{"formula": "(010) ZrTiSi₂ surface", "sg": "No. 26", "case": "15.4-Å-thick slab", "xc": "PBEsol", "surface energy per unit area [J/m²]": 2.5}
{"formula": "(001) alpha-cristobalite GeO₂ surface", "sg": "No. 92", "case": "5.5-Å-thick slab", "xc": "PBE", "surface energy per unit area [J/m²]": 1.4}
{"formula": "CoNiSi₄", "sg": "No. 12", "case": "neutral Si antisite on the Co site, 36-atom host supercell", "xc": "PBE", "average outward breathing displacement of the defect's nearest neighbours [angstrom]": 0.130, "largest displacement magnitude among host-lattice atoms [angstrom]": 0.185}
{"formula": "Ga₂AlN₃", "sg": "No. 156", "case": "N-site P (site 3 of 6), site fraction 1/18", "lab value": "Ga2AlN3 (alloy, P63mc): band gap 4.09 eV (film, photoluminescence peak)", "xc": "HSE06@PBE", "theoretical largest eigenvalue gap in the neighborhood of the Fermi level [eV]": 2.945, "theoretical HOMO-LUMO gap [eV]": 2.945}
{"formula": "Si4SnGe3", "sg": "P21/m", "xc": "GFN1-xTB (tight binding)", "SiSn–SiGe mixing energy (R3̄m endmembers as reference) [meV/atom]": -75.30}
{"formula": "MgAl₃", "sg": "No. 65", "case": "neutral Al-site vacancy (next to 8 Al and 4 Mg), 32-atom host supercell", "xc": "PBE", "remark": "doubtful", "mean density of states in a window of roughly ±0.4 eV centred on E_F [states/eV per atom]": 0.384}
{"formula": "(110) BeZnO₂ surface", "sg": "No. 122", "case": "7.6-Å-thick slab", "xc": "HSE06@PBE", "electron affinity χ [eV]": 3.3}
{"formula": "In₂NP", "sg": "No. 160", "xc": "PBE", "mean density of states in a window of roughly ±0.4 eV centred on E_F [states/eV per atom]": 0.107}
{"formula": "beta-GaSe", "sg": "P63/mmc", "case": "sheet, 1 layer", "lab value": "GaSe (phase not stated): electron affinity 3.35 eV", "xc": "HSE06@PBE", "electron affinity χ [eV]": 3.4}
{"formula": "rock-salt ZnO", "sg": "Fm-3m", "case": "(110) surface, 9.1 Å film", "lab value": "bulk ZnO (phase not stated): band gap 3.2 eV (probably optical gap)", "xc": "PBEsol", "theoretical energy band gap [eV]": 0.0}
{"formula": "romarchite (SnO)", "case": "O-site N, doped with 5% nitrogen", "xc": "rVV10", "mean density of states in a window of roughly ±0.4 eV centred on E_F [states/eV per atom]": 0.096}
{"formula": "BaAlSi", "sg": "No. 187", "xc": "PBEsol", "atomic volume [A^3/atom]": 27}
{"formula": "Pb₃CGe₂", "sg": "No. 22", "xc": "LDA", "theoretical energy band gap [eV]": 0.0}
{"formula": "MnFeAl₂F₁₀", "sg": "No. 12", "xc": "PBE+U", "magnetic moment per atom [μB/atom]": 0.6}
{"formula": "CsK₃IBr₃", "sg": "No. 221", "xc": "HSE06", "theoretical largest eigenvalue gap in the neighborhood of the Fermi level [eV]": 5.260, "theoretical HOMO-LUMO gap [eV]": 5.260}
{"formula": "Hf₂Al₃", "sg": "No. 43", "xc": "PBEsol", "E_form [eV per atom]": -0.4}
{"formula": "LaYO₃", "sg": "No. 164", "case": "O-site N (next to 4 Y), doped with 5.56% nitrogen", "xc": "HSE06@PBE", "theoretical largest eigenvalue gap in the neighborhood of the Fermi level [eV]": 3.474, "theoretical HOMO-LUMO gap [eV]": 1.642, "net spin magnetisation per cell [μB]": 1, "highest spin moment of any atom [μB]": 0.218}
{"formula": "C16 Zr₂Ni", "sg": "No. 140", "case": "Zr-site Hf, site fraction 1/16", "xc": "PBE", "energy of substitution [eV]": 0.0}
{"formula": "L12 HfRh₃", "case": "Hf-site Ti, site fraction 1/8", "xc": "PBE", "mean density of states in a window of roughly ±0.4 eV centred on E_F [states/eV per atom]": 0.907}
{"formula": "(110) chalcopyrite AgGaS₂ surface", "case": "10.0-Å-thick slab", "xc": "PBEsol", "surface energy per unit area [J/m²]": 0.4}
{"formula": "Cd4S3Te", "sg": "R-3m", "case": "In substituting for Cd (next to 6 S), 1 in 16", "xc": "r2SCAN+D3(BJ)", "energy of substitution [eV]": 0.0}
{"formula": "AlGa3PBi2Sb", "sg": "Cm", "xc": "PET-MAD-S 1.6 (machine-learned potential)", "E_form [eV per atom]": -0.2}
{"formula": "SnSi₁₁", "sg": "No. 5", "xc": "GFN1-xTB (tight binding)", "remark": "doubtful: the gap is so narrow that the bands may be inverted", "electron effective mass m* [m_0]": 0.34}
{"formula": "(112̄0) Ga₃AlAs₄ surface", "sg": "No. 156", "case": "4.1-Å-thick slab", "xc": "CHGNet 0.3.0+D3(BJ) (machine-learned potential)", "surface energy per unit area [J/m²]": 0.5}
{"formula": "Bi₄Sb₄S₆Te₃Se₃", "sg": "No. 6", "xc": "PBE+D3(BJ)", "ρ [g cm⁻³]": 6.511, "mean nearest-neighbour distance [angstrom]": 2.802, "a-axis lattice constant [angstrom]": 7.041, "unit-cell parameter b [angstrom]": 4.074, "c-axis lattice parameter [angstrom]": 19.13, "cell angle beta (conventional cell) [degrees]": 97.12}
{"formula": "Ga₂S₂Se", "sg": "No. 44", "xc": "PET-MAD-S 1.6 (machine-learned potential)", "E_form [eV per atom]": -0.8}
{"formula": "SnZn₃O₄", "sg": "No. 8", "xc": "PBEsol", "E_form [eV per atom]": -1.4}
{"formula": "Hf₂SSe₃", "sg": "No. 6", "case": "atomically thin sheet, 3-layer slab", "lab value": "bulk Hf2SSe3 (alloy, P-3m1): band gap 1.35 eV (300 K, optical absorption edge)", "xc": "rev-vdW-DF2", "theoretical energy band gap [eV]": 0.4}
{"formula": "InGaAs2", "sg": "Cm", "case": "(010) surface, 6.3 Å film", "xc": "PBE", "surface energy per unit area [J/m²]": 0.5}
{"formula": "Mo₂CuAl₅", "sg": "No. 123", "case": "neutral Cu-site vacancy, 32-atom supercell, referenced to the pure elements", "xc": "MACE-MPA-0 (machine-learned potential)", "E_f [eV]": 1.4}
{"formula": "ScSn3", "sg": "P63/mmc", "case": "(0001) surface, 11.3 Å film", "xc": "LDA", "mean density of states in a window of roughly ±0.2 eV centred on E_F [states/eV per atom]": 0.709}
{"formula": "CdI2-type CoO₂", "case": "atomically thin sheet, 3-layer slab", "xc": "rev-vdW-DF2", "mean density of states in a window of roughly ±0.2 eV centred on E_F [states/eV per atom]": 0.862, "spin polarisation in the vicinity of the Fermi level [%]": -51.26, "highest spin moment of any atom [μB]": 0.631}